Computed values

r²SCAN run on Na4PdCrO5 [Cmcm] finished: highest spin moment of any atom = 2.010 μB
PBE+D3(BJ) run on WMoS2Se2 [P-6m2], -3% biaxial strain in the (0001) plane finished: cell parameter a = 3.116 Å, lattice constant c = 12.54 Å, density = 7.904 g/cc, mean nearest-neighbor separation = 2.451 Å, d_min(S–first shell) = 2.393 Å, longest center-to-vertex distance in the S coordination polyhedron = 2.393 Å
GGA-PBE run on pyrite-type PtAs2 finished: longitudinal acoustic velocity (polycrystalline average) = 4.899 km/s, v_t (polycrystal) = 2.845 km/s, Θ_D (elastic) = 355.1 K [experiment: Debye temperature 325 K (approximate)]
rev-vdW-DF2 run on Sb2Se2Te [R-3m] finished: calculated E_g (direct) = 0.162 eV
PET-OMat-S (machine-learned potential) run on Ni2Al5 [R-3m], (0001) biaxial strain, ε = +1.6% finished: mean atomic volume = 14.5 Å³ per atom
MACE-MPA-0 (machine-learned potential) run on rhombohedral Sb [R-3m], -1% biaxial strain in the (0001) plane (remark: without LO-TO splitting) finished: highest optical phonon frequency at Γ = 166 cm-1 [experiment: unstrained Sb (A7 (Sb-I), R-3m): highest zone-centre phonon 149.8 cm⁻¹ (300 K, Raman spectroscopy)]
PW91 run on CuAu-ordered Ga2AsSb [P-4m2], +0.5% uniaxial strain along [001] finished: E_strained − E_unstrained = 0.135 meV per atom, stress along the uniaxial loading direction (positive for tension) = 0.317 GPa
GFN1-xTB (tight binding) run on CdPb3Te4 [Pm-3m], (001) biaxial strain, ε = +1.6% finished: E_strained − E_unstrained = 11.55 meV per atom, average in-plane normal stress (+ tensile, − compressive) = 3.638 GPa
MACE-MPA-0 (machine-learned potential) run on MnCo7 [Cmm2], +1% strain applied along the [100] axis finished: E_strained − E_unstrained = 0.671 meV per atom, stress along the uniaxial loading direction (positive for tension) = 1.921 GPa
LAK run on Sr2CrCoO6 [P4/mmm] finished: magnetic moment = 0.46 μB/atom
LDA run on Ga2PAs [P3m1], P3m1 order with 17% unlike pairs finished: density = 4.907 g/cc, mean nearest-neighbor separation = 2.364 Å, cell parameter a = 3.887 Å, lattice constant c = 19.03 Å
GGA-PBEsol run on Cs2NaCl3 [P-3m1] finished: formation energy per atom = -1.90 eV atom⁻¹
PBE0+D3(BJ) run on GeSiO4 [P2_1/c] finished: calculated E_g (direct) = 4.814 eV
GGA-PBEsol run on Mg2Cu3O5 [Imm2] finished: magnetic moment = 0.26 μB/atom
GGA-PBE run on Sn4SiGe3 [P3m1] finished: cell parameter a = 4.350 Å, lattice constant c = 14.30 Å, density = 5.106 g/cc, mean nearest-neighbor separation = 2.617 Å
MS2 run on stishovite (SiO2) finished: calculated E_gap = 6.05 eV [experiment: optical gap 8.75 eV (single crystal, 290 K, optical absorption threshold)]